DFT results

formula, symmetry, case, functional, remark, result, experimental value
Zr2O, -, "slab model of the (010) surface, thickness ~8 Å, Sn replacing the outermost Zr atoms", r²SCAN, -, mean density of states in a window of roughly ±0.2 eV centred on E_F 0.467 states/eV per atom, -
(110) MgRuIrGe surface, F-43m, 8.5 Å thin film, LDA, doubtful: it includes the strain energy of another functional's geometry, specific surface energy 2.00 J/m2, -
CaMg5Ga2, C2/m, -, r²SCAN, -, mean density of states in a window of roughly ±0.4 eV centred on E_F 0.358 states/eV per atom, -
InGa4As2Sb3, R3m, -, SOGGA11, -, mean density of states in a window of roughly ±0.4 eV centred on E_F 0.042 states/eV per atom, -
Ti3In, -, "slab model of the (10-10) surface, thickness ~10 Å, Sn replacing the outermost In atoms", GGA-PBEsol, -, magnetization M 0.14 μB/atom, -
Rh2Pd3, -, "slab model of the (0001) surface, slab thickness ca. 11 Å, Miller indices {111} in the underlying cubic lattice, Cu substitution at the outermost Rh positions", MS1, -, WF 4.64 eV, -
Ca3Zn2Ga9, C2/m, "Ta at the Ca position (12-fold site), 1 out of 6", r²SCAN+SOC, doubtful: it includes the strain energy of another functional's geometry, ΔE_sub 3.31 eV, -
Ba6ZrS8, Fm-3m, "neutral Ba vacancy, periodic cell with 30 atoms", GGA-PBEsol, "doubtful: the moment doesn't fit the electron count, so bands are partly filled on this k-mesh", calculated max. energy gap near E_F 2.018 eV; calculated ε(lowest unoccupied) − ε(highest occupied) 0.000 eV, -
Heusler TiCo2Al, -, "Ni at the Co position, 1 out of 16", PET-OMat-S (machine-learned potential), -, ΔE_sub 0.08 eV, -
La3SnO2, I4/mmm, "neutral La self-interstitial, 30-atom simulation cell, with respect to the elemental phases", optPBE-vdW, doubtful: it includes the strain energy of another functional's geometry, defect formation energy 3.46 eV, -
3R-silver aluminum oxide, -, -, WC, -, calculated max. energy gap near E_F 1.441 eV; calculated ε(lowest unoccupied) − ε(highest occupied) 1.441 eV, "band gap 3.2 eV (3-layer polytype, powder, diffuse reflectance)"
potassium tantalum oxide, C2/m, "Hf at the Ta position, 1 out of 6", HSE, -, unit-cell edge length a 10.79 Å; b-axis lattice constant 3.857 Å; length of lattice vector c 7.559 Å; average nearest-neighbor distance at the 6-coordinate dopant site 2.096 Å; ΔV/V (per-atom volumes) 2.056 %, -
CrIr8, I4/mmm, "Au at the Ir position (next to 1 Cr and 11 Ir), 1 out of 24", vdW-DF2, -, mean density of states in a window of roughly ±0.4 eV centred on E_F 0.875 states/eV per atom, -
RuCu3Al8, Pm-3m, "neutral Al-on-Cu antisite, 24-atom cell, from the pure elements", BEEF-vdW, doubtful: it includes the strain energy of another functional's geometry, defect formation energy 0.96 eV, -
SiSn, P3m1, "neutral Sn vacancy (site 4 of 4), tin-rich, 32 atoms/cell", r²SCAN+D3(BJ)+SOC, doubtful: it includes the strain energy of another functional's geometry, defect formation energy 3.27 eV, -
CrAg3S4, I-42m, "As at the S position, 1 out of 16", PET-OMat-S (machine-learned potential), -, ΔE_sub 1.22 eV, -
La3Y12Sc, P4/mmm, -, LDA, -, mean density of states in a window of roughly ±0.4 eV centred on E_F 1.650 states/eV per atom, -
(100) zinc diarsenide surface, P43212, 8.0 Å thin film, GGA-PBEsol, -, electron affinity (EA) 4.45 eV, -
TaP, I41md, -, r²SCAN, -, mean atomic volume 15.8 Å³/atom, -
(100) TiRh2Sn surface, I4/mmm, 8.2 Å thin film, HSE, -, WF 4.22 eV, -
ScMnGe, P4/nmm, "(100) surface, 9.5 Å film", BEEF-vdW, -, WF 4.11 eV, -
RbLiRhF6, P312, -, SevenNet-0+D3(BJ) (machine-learned potential), -, polycrystalline shear modulus in the Voigt-Reuss-Hill approximation 10.95 GPa; modulus of elasticity (Hill average) 29.17 GPa; second-order elastic constant C11 44.10 GPa; second-order elastic constant C12 24.36 GPa; second-order elastic constant C13 20.00 GPa; second-order elastic constant C33 43.18 GPa, -
CuAlTe2, I-42d, "Ge substituting for Te, 25% Ge", r²SCAN, -, length of lattice vector c 11.13 Å; average nearest-neighbor distance at the 4-coordinate dopant site 2.419 Å; ΔV/V (per-atom volumes) -9.257 %, -
Bi6MoO12, R-3, -, GGA-PBEsol, -, E_form -1.44 eV/atom, -